DFT results

ordered In₀.₂₅Al₀.₇₅P₀.₇₅As₀.₂₅ (Amm2) by AM05 → volume 22.6 Å³/atom
BaLaPt₄ (F4̄3m) by PBEsol → bulk modulus 145 GPa
VRh (P4/mmm) by PBEsol → volume 13.2 Å³/atom; vs measured: volume 13.58 Å³/atom (diffraction)
Nb2CuCS2 (P3m1), -1.5% biaxial strain in the (11-20) plane, other dimensions held by PBEsol → lowest optical phonon at the zone centre (negative if imaginary) 102.9 cm⁻¹
BiSeBr (R3m) by rev-vdW-DF2 → volume 32.1 Å³/atom
Ta₄NbWC₃ (P3m1) by HISS → calculated band gap 0.00 eV
B20 RuGe, +0.5% uniaxial strain along [110] by r2SCAN → lowest optical phonon at the zone centre (negative if imaginary) 119.7 cm⁻¹
B3As2Sb (I-4m2), at 5 GPa by r2SCAN (remark: without LO-TO splitting) → top optical phonon 723 cm-1
B1 strontium monoxide, +2.25% uniaxial strain along [001] by rigid-ion Morse (force field) → energy relative to the unstrained cell 3.961 meV/atom, uniaxial stress, positive in tension 3.164 GPa
ordered Hg₀.₂₅Zn₀.₇₅S₀.₂₅Te₀.₇₅ (R3m) by PBEsol → energy of formation -0.36 eV/atom
zinc-blende CdS (F-43m), +4.5% shear strain between [110] and [001] by GW (G0W0 from r2SCAN) → calculated smallest direct gap 2.133 eV; vs measured: unstrained CdS (sphalerite, F-43m): band gap 2.42 eV (298 K)
ordered SbScSe₀.₅S₁.₅Te (Cm) by r2SCAN+D3(BJ) → volume 26.3 Å³/atom
Nb₂VAlN₂ (Imm2) by r2SCAN → calculated band gap 0.00 eV
Hg3As2BrCl (P1) by rVV10 → mean electron mass 0.27 m_e
Cd₃STe₂ (Cmc2₁) by PET-OMAD-S (machine-learned potential) → mean lattice thermal conductivity at 300 K 3.267 W/(m K), mean lattice thermal conductivity at 300 K with a single isotope of each element 3.309 W/(m K)
HfZrMoRh (P4mm), at 3 GPa by r2SCAN (remark: without LO-TO splitting) → top optical phonon 221 cm-1